Calculated properties

Crystal	Symmetry	Case	Theory	Remark	Result	experiment
CsGaSe2	C2/c	-	r2SCAN	-	density 4.278 g/cm³; mean distance to the nearest neighbour 2.768 Å; lattice constant a 7.759 Å; lattice constant b 12.69 Å; lattice constant c 6.196 Å; β of the conventional cell 113.5 °	a = 11.048 Å (293 K, powder X-ray diffraction, on the paper's own axes)
CsKTe	P4_2/mmc	-	HSE06	-	formation energy -1.1 eV/atom	-
Zr2MoAu	Fm-3m	(001) plane strained biaxially by +1%	HISS	-	volume 19 Å³/atom	-
YCo2SiAs	I4mm	constrained to the YCo2SiP lattice	PBEsol	-	density of states within about 0.2 eV of the Fermi level 0.730 states/eV per atom; spin polarisation near the Fermi level 11.50 %; largest spin moment on one atom 0.148 μB	-
CsZnI3	Cmc2_1	under 3 GPa	r²SCAN+D3(BJ)-ATM	-	theoretical band gap 3.3 eV	-
ZrPb	Cmcm	-	HSE06	-	volume 24 Å³/atom	-
AgScS2	P3m1	-	DD-RSH-CAM	-	theoretical band gap 2.9 eV	-
TiOsIrAl	F-43m	-	HLE17	doubtful: the gap is so narrow that the bands may be inverted	electron effective mass 0.30 m_e	-
HfNiC	P-62m	-	r²SCAN+rVV10	-	volume 11 Å³/atom	-
YScB4	Immm	-	r2SCAN	-	electron-phonon coupling constant λ 0.374; electrons' mean free path at 300 K 10.23 nm	-
Ca2LaTaO6	R-3	(0001) plane strained biaxially by +0.8%	r2SCAN	-	lattice constant a 5.974 Å; lattice constant c 14.17 Å; density 5.641 g/cm³; mean distance to the nearest neighbour 2.113 Å; shortest distance from Ca to its first shell of neighbours 2.338 Å; longest distance from Ca to its first shell of neighbours 2.520 Å	-
Ge2N2S	I4/mmm	-	WC	without LO-TO splitting	highest zone-center phonon 662 cm-1	-
HgSiF6	R-3	-	r²SCAN+rVV10	-	volume 12 Å³/atom	-
HfAu4Si	Cmmm	on the lattice of HfAu4Ga	HSE06	-	density of states within about 0.2 eV of the Fermi level 0.164 states/eV per atom	-
MnGaSn	I4mm	constrained to the MnAlSn lattice	MACE-MPA-0 (machine-learned potential)	without LO-TO splitting	highest zone-center phonon 158 cm-1	-
TaSn	P2_13	-	TM	-	density of states within about 0.2 eV of the Fermi level 0.361 states/eV per atom	-
Pd6In3Mg2Ga	Cmmm	-	r2SCAN	-	density of states within about 0.4 eV of the Fermi level 0.363 states/eV per atom	-
ordered Sn0.375Si0.625	R3m	-	PBEsol	without LO-TO splitting	highest zone-center phonon 456 cm-1	-
ScPtCu2	P4/mmm	under 10 GPa	r2SCAN	-	volume 14 Å³/atom	-
ScBiO4	C2/c	-	M08-SO	-	theoretical smallest direct gap 5.226 eV	-
Al5PAs4	Imm2	-	PBEsol	-	formation energy -0.5 eV/atom	-
NaIBr2	P63/mmc	-	r2SCAN	-	static dielectric constant 8	-
AuInTe4	C2/m	(001) plane strained biaxially by +1.5%	PBEsol	-	longest distance from In to its first shell of neighbours 2.968 Å; strain normal to the (001) plane -0.935 %	-
Pd2InF8	C2/m	[010] axis strained uniaxially by -1%	PBEsol	without LO-TO splitting	highest zone-center phonon 587 cm-1	-
In3SbTe2 (indium antimony telluride)	Immm	-	rev-vdW-DF2	-	density of states within about 0.2 eV of the Fermi level 0.313 states/eV per atom	-
NiAu	P4/nmm	under 4 GPa	LDA+SOC	-	magnetic moment 0.2 μB/atom	-
SrAl2O4 (strontium monoaluminate)	Fd-3m	-	r2SCAN	-	electron effective mass 0.35 m_e	-
B3N2Sb	P3m1	-	r2SCAN	-	formation energy 0.1 eV/atom	-
K4Be4AsP3	Imm2	-	HSE06	-	density 2.347 g/cm³; mean distance to the nearest neighbour 2.563 Å; lattice constant a 3.767 Å; lattice constant b 20.74 Å; lattice constant c 6.525 Å; mean distance from the K site to its 12 nearest neighbours 3.384 Å	-
ordered RuGe0.5Sn0.5	P4/mmm	-	PET-OMat-S (machine-learned potential)	without LO-TO splitting	highest zone-center phonon 249 cm-1	-
YHf2NbO8	I-4	-	HSE06	-	formation energy -3.4 eV/atom	-
spinel cadmium aluminum oxide	-	-	PBEsol	-	volume 11 Å³/atom	-